DFT results

Crystal & Symmetry & System & Method & Remark & Result & observed \\
\hline
MgZrPdAg & F-43m & - & DFT-HSE06 & - & lowest optical phonon at the zone centre (negative if imaginary) 71.24 cm⁻¹ & - \\
PdV₂O₆ & C2/m & - & DFT-PBEsol & - & volume 14.9 Å³ per atom & - \\
CdTl4P4S & R3m & at 1.5 GPa & DFT-PBEsol & without LO-TO splitting & top optical phonon 315 cm⁻¹ & - \\
VMoSi₄ & C2/m & - & DFT-HSE06 & - & lowest optical phonon at the zone centre (negative if imaginary) 239.2 cm⁻¹ & - \\
CsAlS2 & C2/c & +2.4% uniaxial strain along [010] & sX-LDA & - & calculated smallest direct gap 3.792 eV & - \\
Mg₂Cd₂ZnS₅ & Imm2 & - & HLE17 & - & mean electron mass 0.27 electron masses & - \\
LiVOsPb & F-43m & - & DFT (LDA) & - & volume 14.9 Å³ per atom & - \\
Co₃Ag₂Cu & C2/m & - & DFT-PBEsol & - & net moment 0.82 μB per atom & - \\
YZrAs₂ & C2/m & - & DFT-HSE06 & - & density of states within about 0.4 eV of the Fermi level 0.348 states/eV per atom & - \\
PbZn3Se2STe & Cm & on the lattice of CdZn3Se2STe & DFT-r2SCAN & - & lowest optical phonon at the zone centre (negative if imaginary) 22.66 cm⁻¹ & - \\
CaAgAs & F-43m & - & r²SCAN+D3(BJ) & - & volume 22.7 Å³ per atom & CaAgAs (P-62m): volume 21.32 Å³/atom (diffraction) \\
InZn₂ & R-3m & - & DFT-r2SCAN & - & resistivity times mean free path, ρλ (in the basal plane) 8.854 10⁻¹⁶ Ω m²; resistivity times mean free path, ρλ (along c) 11.04 10⁻¹⁶ Ω m² & - \\